wurtzite CdTe in P63mc
functional: optB88-vdW
mean atomic volume: 36.6 Å^3/atom
measured: CdTe (F-43m): volume = 34.01 Å³/atom (diffraction)

CsZnI<sub>3</sub> in Cmc2<sub>1</sub>, orthorhombic, under 3 GPa
functional: r²SCAN
mean atomic volume: 37.0 Å^3/atom

HgGePAs in I2<sub>1</sub>2<sub>1</sub>2<sub>1</sub>, orthorhombic
functional: M06-SX
computed minimum direct band gap: 0.374 eV

RbSbTe2 in R3m
functional: PET-MAD-S 1.6 (machine-learned potential)
remark: without LO-TO splitting
highest optical phonon frequency at Γ: 145 cm-1

AgCd<sub>2</sub>AlO<sub>4</sub> in I-42m, tetragonal
functional: r²SCAN
ΔE<sub>f</sub>: -1.63 eV/atom

AlV<sub>3</sub>O<sub>6</sub> in R3, rhombohedral
functional: HISS
remark: not the ground state
magnetic moment per atom: 0.60 μ_B/atom

NbPd<sub>6</sub>Sn in P4/mmm, tetragonal
functional: GGA-PBEsol
c<sub>33</sub>: 270.4 GPa
c<sub>44</sub>: 85.88 GPa
isotropic Poisson ratio (VRH): 0.323
v<sub>L</sub> (polycrystal): 5.128 km s⁻¹
transverse elastic wave velocity in the polycrystal: 2.623 km s⁻¹
θ<sub>D</sub> from elastic constants: 352.1 K

rock salt YN
functional: rVV10
mean atomic volume: 15.0 Å^3/atom
measured: volume = 14.65 Å³/atom (diffraction)

KIrTe<sub>2</sub> in P-3m1, trigonal
functional: PET-OMAD-S (machine-learned potential)
ΔE<sub>f</sub>: -0.49 eV/atom

BeZn<sub>2</sub>CdSe<sub>4</sub> in P-42m, tetragonal, keeping the BeZn<sub>2</sub>CdS<sub>4</sub> lattice
functional: PBEsol+D3(BJ)
computed minimum direct band gap: 1.890 eV

Ag2CuPS4 in I-4
functional: SCAN+rVV10
hole conductivity effective mass (directional harmonic mean): 0.860 m_e

MoSe<sub>3</sub> in Imma, orthorhombic
functional: PET-MAD-S 1.6 (machine-learned potential)
highest Gamma-point phonon wavenumber of the calculated cell: 294.6 cm-1